formula  space group  system  method  calculated band gap [eV]  experimental value
Bi2SeTe2  R3m  -  r2SCAN0  1.5  Bi2SeTe2 (kawazulite, rhombohedral tetradymite-type, R-3m): band gap = 0.3 eV (single crystal, 295 K, infrared reflectance with Kramers-Kronig analysis)
WGeSi  Cm  -3% uniaxial strain along [010]  r2SCAN  0.0  -
CuMg3O4  Pm-3m  -1% biaxial strain in the (001) plane  r2SCAN  0.0  -
stishovite (SiO2)  P42/mnm  at 9 GPa  GW (G₀W₀@PBE)  8.3  SiO2 (P42/mnm) at ambient pressure: optical gap = 8.75 eV (single crystal, 290 K, optical absorption threshold)
phosphorus pentaselenide (P2Se5)  Fdd2  -  HSE03  1.0  -
Pb2SSe  -  freestanding sheet, -0.75% biaxial strain in its plane  WC+SOC  0.9  -
sodium lutetium sulfide (NaLuS2)  R-3m  +3% uniaxial strain along [1-100]  PBE  2.4  -
Ni2KSe2  I4/mmm  -1% biaxial strain in the (001) plane  PBEsol  0.0  unstrained Ni2KSe2 (I4/mmm): band gap = 0 eV (metallic, no gap)
Sc2Ge2Se5  P-3m1  -  revPBE  0.8  -
tantalum pentoxide (Ta2O5)  Pbam  -1% biaxial strain in the (001) plane  PBE0  5.2  unstrained Ta2O5 (phase not stated): band gap = 4.0 eV
SnCa3I8  P3m1  -  vdW-DF-cx  2.1  -
Al10NbTa  P312  +1.5% biaxial strain in the (0001) plane  r2SCAN  0.0  -